Simulation summary

| crystal | symmetry | case | functional | remark | volume [Å3/atom] | expt. |
|---|---|---|---|---|---|---|
| Th2NiSnN2As2 | P-4m2 | - | MACE-MPA-0 (machine-learned potential) | - | 19.3 | - |
| PtSn4-type IrSn4 | - | -2.4% biaxial strain in the (010) plane | DFT (PBEsol) | - | 22.1 | unstrained IrSn4 (I41/acd): volume = 22.66 Å³/atom (diffraction) |
| BiGa3N4 | Pmm2, no. 25 | - | r2SCAN meta-GGA | - | 13.4 | - |
| MnHgSSe | P3m1, no. 156 | - | DFT (PBEsol) | not the ground state | 24.9 | - |
| Y6Ru4ZnCd | P4/mmm | at 1 GPa | DFT (PBEsol) | - | 20.2 | - |
| CsInI3 | R-3, no. 148 | - | r2SCAN meta-GGA | - | 45.7 | - |
| D03 Fe3Al | - | -2.4% uniaxial strain along [111] | PET-OMat-S (machine-learned potential) | - | 11.5 | - |
| BaCaSc4O8 | F-43m, no. 216 | - | DFT (PBEsol) | - | 14.0 | - |
| SrCu2SiTe4 | I222, no. 23 | - | DFT-LDA | - | 26.3 | - |
| Fe3CoPtNi5 | Pm | - | DFT (PBEsol) | - | 11.2 | - |
| NiH3 | Pm-3m, no. 221 | - | rSCAN | - | 4.6 | - |
| AgNCO | R3m, no. 160 | - | DFT-LDA | - | 13.4 | - |
| Fe6C3N2 | R-3m | at 2 GPa | DFT (PBEsol) | - | 8.8 | - |
| K4WO5 | I4, no. 79 | - | r2SCAN meta-GGA | - | 17.5 | - |
| CsPCl6 | F-43m, no. 216 | - | HSE06 hybrid DFT | - | 35.6 | - |
| wurtzite AlAs | - | -2% uniaxial strain along [0001] | PET-MAD-S 1.6 (machine-learned potential) | - | 22.7 | unstrained AlAs (F-43m): volume = 22.67 Å³/atom (diffraction) |
| KUCuSe3 | Cmcm, no. 63 | - | MACE-MPA-0 (machine-learned potential) | - | 27.4 | - |
| Pt3Au | Pm-3m, no. 221 | - | r2SCAN meta-GGA | - | 15.8 | - |
| CaZnSb2 | I4/mmm, no. 139 | - | r2SCAN meta-GGA | - | 25.8 | - |
| LaZnGa | Imma | - | r2SCAN meta-GGA | - | 21.2 | - |
| LiGa2PSe2 | I-4m2, no. 119 | - | r2SCAN meta-GGA | - | 22.1 | - |
| Hf2TiPd4P4 | Pm, no. 6 | -1.5% uniaxial strain along [001] | GAM | - | 15.5 | - |
| Zr3Ni4Zn2 | C2/m, no. 12 | - | r²SCAN+rVV10 | - | 15.0 | - |
| W2Pt4Ni3 | C2/m, no. 12 | -1.2% uniaxial strain along [100] | PET-OMat-S (machine-learned potential) | - | 14.0 | - |
| Zr4S2Se5Te | P3m1 | +0.75% biaxial strain in the (0001) plane | r²SCAN+D3(BJ) | - | 25.7 | - |
| CS2 | P42/mnm | at 0.5 GPa | HSE06+D3 | - | 27.6 | - |
| Sr2Y4Au4ZnAgIn6 | Imm2, no. 44 | - | SevenNet-l3i5 (machine-learned potential) | - | 24.4 | - |
| Rb3K2HgSb2 | R-3m, no. 166 | - | HSE06 hybrid DFT | - | 43.5 | - |
| Mo2In2C | P6_3/mmc, no. 194 | - | DFT (PBEsol) | - | 16.3 | - |
| WFeNi6 | P4/mmm, no. 123 | - | PET-OMat-S (machine-learned potential) | - | 11.5 | - |
| PSnF7 | P-1, no. 2 | - | r²SCAN+rVV10 | - | 12.2 | - |
| Hf8Mo | I4/mmm, no. 139 | - | DFT (PBEsol) | - | 20.7 | - |